DFT results

1. IrPS in P213, +2.4% uniaxial strain along [001]: DFT (PBEsol) calculated minimum vertical band gap 2.242 eV
2. LiGaSSe in I2₁2₁2₁, under biaxial strain of -3% in the (010) plane, other dimensions fixed: HSE06 hybrid DFT calculated minimum vertical band gap 3.862 eV, E_strain 12.76 meV/atom, direction-averaged in-plane stress σ_ip (positive for tension) -3.351 GPa
3. MgCd2HgS4 in Pm: DFT-LDA calculated minimum vertical band gap 0.894 eV
4. Ca₆ZrSe₈ in Fm-3m, (111) in-plane biaxial strain of +1.2%: HSE06 hybrid DFT calculated minimum vertical band gap 2.522 eV
5. Al₃BP₃As in Pmm2, (001) in-plane biaxial strain of +1.5%: HSE06 hybrid DFT calculated minimum vertical band gap 1.516 eV
6. Ca3SiO in Imma, -3.6% uniaxial strain along [010], other dimensions held: HSE06 hybrid DFT calculated minimum vertical band gap 0.299 eV, E_strain 12.38 meV/atom, axial stress under uniaxial loading (tensile positive) -5.641 GPa; vs measured: unstrained Ca3SiO (Imma): band gap 0.87 eV (powder, diffuse reflectance)
7. GaAl₃BAs₅ in R3m, (0001) in-plane biaxial strain of +0.75%: r2SCAN+SOC calculated minimum vertical band gap 0.345 eV
8. HfSn₂S₆ in R-3: DD-r2SCANH calculated minimum vertical band gap 2.206 eV
9. wurtzite CdS in P63mc, +2% uniaxial strain along [0001], other dimensions held: r2SCAN+D3(BJ)-ATM calculated minimum vertical band gap 1.572 eV; vs measured: unstrained CdS (P63mc): band gap 2.4 eV (bulk)
10. CsScSeTe in R3m, lattice parameters set to CsYSeTe values: r2SCAN meta-GGA calculated minimum vertical band gap 1.859 eV
11. GaAlPSb in I2₁2₁2₁: r2SCAN meta-GGA calculated minimum vertical band gap 0.830 eV
12. SrHfO₃ in Cmcm: TPSSh calculated minimum vertical band gap 4.975 eV; vs measured: SrHfO3 (Pnma): band gap 6.1 eV (film, spectroscopic ellipsometry)